Computed values

revPBE+D3 gives chalcanthite (CuSO$_4$·5H$_2$O) a calculated least direct gap of 0.97 eV.

DFT-r2SCAN gives Pt$_2$Er (Fd$\bar{3}$m, No. 227) a volume of 18.3 Å³/atom. Measurements on Pt2Er (Fd-3m) find a volume of 18.11 Å³/atom (diffraction).

HSEsol gives monazite NdPO$_4$ a lattice constant a of 6.356 Å, a lattice constant b of 6.927 Å, a lattice constant c of 8.074 Å and a cell angle β of 126.10 degrees. Experiment gives it b = 6.956 Å (powder X-ray diffraction, on the paper's own axes).

PBE0 predicts that 2H-SnS2 (P-3m1) has a lattice constant a of 3.663 Å and a lattice constant c of 6.807 Å. Measurements on it find a = 3.64, c = 5.87 Å (trigonal).